BEEF-vdW predicts that delta′-LiAl3 has a stiffness matrix element C33 of 139 GPa, a stiffness matrix element C44 of 41.5 GPa and a stiffness matrix element C66 of 41.5 GPa.
vdW-DF3-opt2 predicts that FePS3 (C2/m) has a net magnetic moment μ of 0.0 μB/atom.
r2SCAN+D4 gives smithsonite (ZnCO3) (R-3c) an average volume per atom of 9 Å^3/atom. As measured, it has a volume of 9.39 Å³/atom (diffraction).
PBE gives fluorite-type SrCl2 a calculated bandgap energy of 5.2 eV. As measured, SrCl2 (Fm-3m) has a band gap of 7.5 eV.
G₀W₀@r2SCAN, plus r2SCAN's shift by spin-orbit coupling predicts that GaN (on the r2SCAN structure) has a calculated Eg^dir of 3.50 eV. In the lab, GaN (P63mc) shows a band gap of 3.4 eV (hexagonal).
BLYP predicts that B2 ScAg (Pm-3m) has a unit-cell parameter a of 3.482 Å. When ScAg (Pm-3m) is measured, a = 3.412 Å (experimental lattice constant quoted from earlier work).
r2SCANh predicts that Na2B8O13 (P2_1/c, #14) has a formation energy of -2.6 eV atom⁻¹. Experimentally, Na2B8O13 (P21/c) has a formation enthalpy of -5902.8 kJ/mol (298 K).
r2SCAN0 predicts that TlAsSe2 (P2_1/c, #14) (on the r2SCAN+rVV10 structure) has a calculated Eg^dir of 2.20 eV.
r2SCANh gives Pb5Ge3O11 (P3, #143) a formation energy of -1.6 eV atom⁻¹.
PBE gives tetragonal CsPb2Br5 (I4/mcm, #140) a formation energy of -1.2 eV atom⁻¹.
revPBE+D3 predicts that Tl-2212 (Tl2Ba2CaCu2O8) has a formation energy of -1.5 eV atom⁻¹.
r2SCANh gives Cs2PdSe8 (I4_1/acd, #142) (on the r2SCAN+rVV10 structure) a calculated Eg^dir of 1.98 eV.
revPBE+D3 predicts that B1 LiBr has a bulk modulus K of 32 GPa. Experimentally, it has a bulk modulus of 23.8 GPa (NaCl structure, 298 K, adiabatic).
rVV10 predicts that Nb3Se5Cl7 (P2_1/m, #11) has a formation energy of -1.1 eV atom⁻¹.
BEEF-vdW, Reuss's bound, as under hydrostatic pressure gives BaMgF4 (Cmc2_1, #36) a bulk modulus K of 53 GPa. When it is measured, the bulk modulus is 60.65 GPa (orthorhombic, 293 K, adiabatic, Hill average of single-crystal constants, ultrasonic pulse).
revPBE+D3 gives orthorhombic GdAlO3 (remark: of the electrons alone, at long wavelengths) an optical refractive index of 2.12 and a birefringence of 0.0331.
r2SCAN predicts that Hg3AsS4Cl (P6_3mc, #186) has a formation energy of -0.3 eV atom⁻¹.
LAK predicts that perovskite NaOsO3 has an average volume per atom of 11 Å^3/atom.
r2SCAN+D3 predicts that YAP (YAlO3) has a unit-cell parameter a of 5.305 Å, a lattice constant b of 7.356 Å and a c lattice constant of 5.166 Å. As measured, YAlO3 (Pnma) has a = 3.68 Å (perovskite, pseudocubic one-formula cell, on the paper's own axes).
BEEF-vdW gives rock-salt NbC (Fm-3m) a unit-cell parameter a of 4.487 Å. Experimentally, NbC (Fm-3m) has a = 4.47 Å (fcc, 298 K).
LAK gives Nb2SnC MAX phase a stiffness matrix element C33 of 251 GPa, a stiffness matrix element C44 of 96.3 GPa and a stiffness matrix element C66 of 77.1 GPa.
r2SCAN, at 300 K with vibrations predicts that strontianite (SrCO3) has an average volume per atom of 13 Å^3/atom. In the lab, it shows a volume of 12.84 Å³/atom (diffraction).
HSEsol gives orthoferrite YbFeO3 (Pnma, #62) a static dielectric constant ε0 of 27.
vdW-DF3-opt2 predicts that cubic Laves phase ZrCo2 has a unit-cell parameter a of 6.844 Å. Experiment gives it a = 6.94 Å (MgCu2 type).
PBEsol predicts that Ca12Al14O33 (I-4, #82) (remark: the highest polar mode's) has a TO(Γ) frequency of 910 1/cm.
SCAN predicts that C15 CaAl2 has a unit-cell parameter a of 7.969 Å. When it is measured, a = 8.02 Å (C15 Laves).
vdW-DF3-opt2 gives α-B6O an average volume per atom of 7 Å^3/atom. Experiment gives it a volume of 7.37 Å³/atom (diffraction).
HSE06 predicts that KFeO2 (Pbca, #61) (remark: in its own antiferromagnetic order) has a net magnetic moment μ of 0.0 μB/atom.
BLYP predicts that rock-salt SrTe (Fm-3m, #225) has an effective isotropic shear modulus μ of 19.3 GPa, a tensile modulus (isotropic) of 47.5 GPa, an orientation-averaged Poisson's ratio of 0.231, a stiffness matrix element C11 of 64.6 GPa, a stiffness matrix element C12 of 11.8 GPa and a stiffness matrix element C13 of 11.8 GPa.
HSE06+D3 predicts that C15 HfCo2 has a Hf spin moment of 0.47 Bohr magnetons and a Co spin moment of 1.63 Bohr magnetons.
r2SCAN predicts that Bi2WO6 (Pca21) has a calculated bandgap energy of 2.6 eV.
LAK predicts that B2 RhGa has an average volume per atom of 14 Å^3/atom. As measured, it has a volume of 13.55 Å³/atom (diffraction).